When LaMn2Ge2 [I4/mmm, #139] is calculated with PBEsol, the computed band gap is 0.0 eV.
We ran HSE06@PBE on PNbO4 [Pna21] and found that its computed band gap is 3.7 eV.
When BN (P-6m2) is measured, the optical gap is 6.1 eV (film, 1 layer, 10 K, deep-UV reflectance and photoluminescence). When a nanosheet of boron nitride (BN) [P-6m2, #187] (2 ML) is calculated with HSE06, the computed band gap is 5.7 eV.
In experiments on bulk HfO2 (monoclinic, P21/c), the band gap is 6.0 eV (approximate). We ran HSE06@PBE on the (001) facet of baddeleyite-type hafnia (7.8-Å-thick slab) and found that its computed band gap is 6.1 eV.
We ran HSE06 on BiSbTe3 [C2/m, #12] and found that its computed band gap is 0.3 eV.
Experimentally, bulk Sb2Te3 (layered quintuple-layer structure, R-3m) has a band gap of 0.2 eV (scanning tunneling spectroscopy). When a nanosheet of antimony(III) telluride (Sb2Te3) [R-3m, #166] (2 ML) is calculated with LDA, the computed band gap is 0.3 eV.
Experimentally, GaN (P63mc) has a band gap of 3.39 eV (2H, 300 K). When gallium nitride (GaN) is calculated with PBE+D4, the computed band gap is 1.7 eV.
When the (100) surface of Ti4O5 [I4/m] (13.3 Å film) is calculated with PBE, the computed band gap is 0.0 eV.